DFT (PBEsol) gives tetragonal barium zirconium lead oxide (Ba2ZrPbO6) (space group P4/mmm) a lowest optical phonon frequency at Γ (imaginary shown as negative) of 68.47 cm^-1. HISS gives LaNiO6I (space group P312) a C44 of 66.84 GPa, a max. atomic spin moment m_s of 1.766 Bohr magnetons, a Poisson's ratio (Hill) of 0.317, a polycrystalline longitudinal sound velocity of 6.153 km/s, a S-wave velocity of the polycrystalline material of 3.183 km/s and a θ_D^el of 448.1 K. MACE-MPA-0 (machine-learned potential) gives Sn4GePb3 (space group P3m1) a C44 of 9.95 GPa, a Poisson's ratio (Hill) of 0.360, a polycrystalline longitudinal sound velocity of 2.653 km/s, a S-wave velocity of the polycrystalline material of 1.242 km/s and a θ_D^el of 125.7 K. optB86b-vdW predicts that trigonal rhenium tungsten zirconium sulfide (ReWZr2S8) (space group P3m1) has an average DOS within approximately ±0.4 eV of the Fermi level of 0.372 states/eV per atom. DFT (PBEsol) predicts that cubic TaTi2 intermetallic (space group Fd-3m) has an average volume per atom of 17 Å3/atom. r2SCAN+D3(BJ) predicts that monoclinic nitrogen (space group P21) (under 3 GPa pressure) has a theoretical E_g of 6.9 eV. When N2 (Pa-3) is measured, the optical gap is 8.5 eV (film, 6 K, VUV absorption). HISS gives rhombohedral MgAlAsSe (space group R3m) a theoretical E_g of 3.0 eV. HISS gives monoclinic chromium cadmium carbide (Cr2CdC) (space group Cm) (up-up-down spin configuration) (remark: doubtful) a max. atomic spin moment m_s of 3.463 Bohr magnetons and a total energy with respect to the solution started from parallel spins of -57.34 meV per Cr atom. SevenNet-l3i5 (machine-learned potential) predicts that cubic Li3SO4F (space group P-43m) has a formation enthalpy of -2.1 eV per atom. r2SCAN meta-GGA predicts that trigonal hafnium titanium telluride (HfTi2Te6) (space group P-31c) has an average DOS within approximately ±0.4 eV of the Fermi level of 0.427 states/eV per atom. MACE-MPA-0 (machine-learned potential) gives tetragonal InB4PSb4 (space group I-4) a formation enthalpy of 0.3 eV per atom. sX-LDA predicts that rhombohedral cadmium titanate has a theoretical minimum vertical band gap of 4.742 eV. Experiment gives CdTiO3 (R-3) a band gap of 4.0 eV (film, 151.04 nm, UV-Vis transmission). MS-PBEl predicts that monoclinic magnesium beryllium sulfide (MgBe2S3) (space group Cc) has a formation enthalpy of -1.2 eV per atom. HSE06 hybrid DFT gives tetragonal Ba2ZrS2Te2 (space group I4/mmm) (uniaxial [001] strain of +3%) a theoretical minimum vertical band gap of 0.650 eV, an elastic strain energy of 4.996 meV per atom and a σ (uniaxial, tension positive) of 1.706 GPa. AM05 predicts that Mn6ZnSn (space group P-6m2) (remark: not the ground state; doubtful: it includes the strain energy of another functional's geometry) has a formation enthalpy of 0.2 eV per atom. r2SCAN+D3(BJ) predicts that β-indium monoselenide (uniaxial [0001] strain of +2%) (remark: without LO-TO splitting) has a highest Γ-point phonon frequency of 228 cm^-1. In the lab, unstrained InSe (P63/mmc) shows a highest zone-centre phonon of 227 cm⁻¹ (micro-Raman at room temperature). SevenNet-0 (machine-learned potential) gives cubic CoCu4In intermetallic (space group F-43m) (ε_biax = +1.6% in the (001) plane, all other strains zero) an elastic strain energy of 5.457 meV per atom and a mean in-plane stress (negative in compression) of 3.865 GPa. DFT-LDA predicts that RhCuAl6 (space group P-6m2) (remark: doubtful: it includes the strain energy of another functional's geometry) has a formation enthalpy of -0.3 eV per atom. DFT (PBEsol) predicts that monoclinic La4GeAsTe2 (space group P2/m) has an average DOS within approximately ±0.2 eV of the Fermi level of 0.336 states/eV per atom. HSEsol predicts that rhombohedral Ba2SbBr (space group R-3m) has an average volume per atom of 41 Å3/atom. PBEsol+D3 predicts that tetragonal copper aluminum ditelluride (space group I-42d) (uniaxial [001] strain of -1.5%) has an average electron effective mass of 0.10 m₀. PET-OMat-S (machine-learned potential) predicts that orthorhombic RhPd5 intermetallic (space group Cmmm) has a formation enthalpy of 0.0 eV per atom. HSE06 hybrid DFT predicts that Ca3PClBr2 (space group P4/mmm) has a formation enthalpy of -2.0 eV per atom. HSE06 hybrid DFT predicts that tetragonal Ti8Cr intermetallic (space group I4/mmm) has a theoretical E_g of 0.0 eV.